Computed values

Formula & Symmetry & System & Functional & Remark & Result & observed \\
\hline
BaTiTe2H2 & Pmm2, No. 25 & - & GLLB-SC & - & computed band gap 0.56 eV & - \\
GeBi2Te4 & R-3m & - & r²SCAN & - & computed band gap 0.00 eV & band gap = 0.18 eV \\
HfCo3C2 & P6/mmm, No. 191 & - & MACE-MPA-0 (machine-learned potential) & - & formation energy -0.17 eV/atom & - \\
ordered PdTe0.5Se0.5S & - & nanosheet, strained +1% along both in-plane axes & PBEsol & doubtful & electron affinity 4.28 eV & - \\
ordered Sn0.25Ge0.25Si0.5O2 & P3m1, No. 156 & - & MACE-MPA-0 (machine-learned potential) & - & formation energy -2.15 eV/atom & - \\
WMoP3Bi & Cm, No. 8 & - & PET-MAD-S 1.6 (machine-learned potential) & - & formation energy -0.10 eV/atom & - \\
Ta2AsP & Pmm2 & - & PBEsol & doubtful: it includes the strain energy of another functional's geometry & energy relative to the P-6m2 order with 25% unlike pairs 9.705 meV/atom & - \\
C15 LaNi2 & Fd-3m & -0.5% biaxial strain in the (110) plane & PET-OMat-S (machine-learned potential) & - & volume 16.4 Å³/atom & unstrained LaNi2 (Fd-3m): volume = 15.86 Å³/atom (diffraction) \\